Formula, Symmetry, Case, Method, Remark, Result, measured
CdBrCl, Cm, -, PBE+D3(BJ), -, average volume per atom 27.3 Å³/atom, -
Hg₇Rb₂, P3̄m1, -, DFT (PBEsol), -, cell parameter a 6.853 Å; lattice parameter c 6.458 Å, "a = 6.843, c = 6.577 Å (Rietveld refinement of powder diffraction data)"
4H-germanium(0001) slab, -, "film thickness: 20.0 Å, termination: H", DFT-LDA, -, conduction band minimum below the vacuum level 3.49 eV, -
Li2FeNi3O8, R-3m, -, DFT (PBEsol), doubtful, calculated band gap Eg 0.00 eV, -
NbSi₅C₆, P3m1, "P_C (site 4 of 6), site fraction 1/24", MACE-MPA-0 (machine-learned potential), -, substitutional energy 2.00 eV, -
Al₄GaInAs₆, P2, "S_As (next to 4 Al), site fraction 1/12", r2SCAN meta-GGA, doubtful, total spin moment per cell 0.002 Bohr magnetons; max. atomic spin moment ms 0.000 Bohr magnetons, -
ZrTiCoSi2, I-4m2, -, DFT (PBEsol), -, magnetic moment per atom 0.21 μB/atom, -
Sc2OSeTe, R3m, -, DFT (PBEsol), -, average volume per atom 19.0 Å³/atom, -
Ga₅InAsSb₅, Cm, -, DFT (PBE), -, formation energy -0.16 eV per atom, -
Pt₂GeSi(010) slab, Pmc2₁, film thickness 18.3 Å, AM05, doubtful: it includes the strain energy of another functional's geometry, E_surf 1.89 J/m^2, -
Ti₂PbSrO₆, Pmm2, "N_O (site 2 of 4), 8.33% N-doped", r2SCAN meta-GGA, -, total spin moment per cell 1 Bohr magnetons, -
HZO (HfZrO₄), Pmmn, "(010) facet, film thickness 8.9 Å", DFT (PBEsol), -, conduction band minimum below the vacuum level 2.07 eV, -
KFe2As2, I4/mmm, "neutral As-on-Fe antisite, 25-atom cell, from the pure elements", DFT-LDA, -, energy of formation 1.38 eV, -
NbTaC₂(112̄0) slab, P6̄m2, film thickness 5.5 Å, DFT (PBEsol), doubtful, mean density of states in a window of roughly ±0.2 eV centred on EF 0.264 states/eV per atom, -
Mg3Zn2HgO6, C2, -, PBE0+D4, -, calculated band gap Eg 3.18 eV, -
Al₆NbTi, Cmmm, -, DFT (PBE), -, mean density of states in a window of roughly ±0.4 eV centred on EF 0.324 states/eV per atom, -
SnGe₃, Fmm2, -, r2SCAN meta-GGA, -, cell parameter a 4.169 Å; b-axis length 9.998 Å; lattice parameter c 10.46 Å, -
WMo, Cmmm, -, rVV10, -, mean density of states in a window of roughly ±0.2 eV centred on EF 0.530 states/eV per atom; mean magnitude of the group velocity on the Fermi surface 7.588 10⁵ m/s, -
ZnMgK₂F₆, Fm3̄m, -, SevenNet-l3i5 (machine-learned potential), -, bulk modulus B 70 GPa, -
Pb₂SSe, R3̄m, -, SevenNet-0 (machine-learned potential), -, average volume per atom 28.6 Å³/atom, -
D019 Ti3Sn, P63/mmc, "(0001) surface, 7.1 Å film", AM05, -, mean density of states in a window of roughly ±0.2 eV centred on EF 1.984 states/eV per atom, -
Cd2SeTe, P3m1, "Sb substituting for Te, 1 in 9", DFT (PBE), -, cell parameter a 4.517 Å; lattice parameter c 7.471 Å; mean distance between the dopant and its 4 nearest neighbours 2.782 Å; relative change in mean atomic volume -0.231 %, -
CaO, I4/mmm, "neutral O vacancy, under +3% of biaxial strain in the (001) plane, 32-atom cell", HSE06@PBE, -, calculated largest Eg near the Fermi energy 3.465 eV; calculated highest occupied to lowest unoccupied eigenvalue gap 1.670 eV, "undoped CaO (NaCl type, Fm-3m): band gap = 7.0 eV (approximate value)"
zinc metastannate (ZnSnO₃), R32, "Liᵢ×, 40-atom supercell, elemental reference states", DFT (PBEsol), -, energy of formation -0.78 eV, -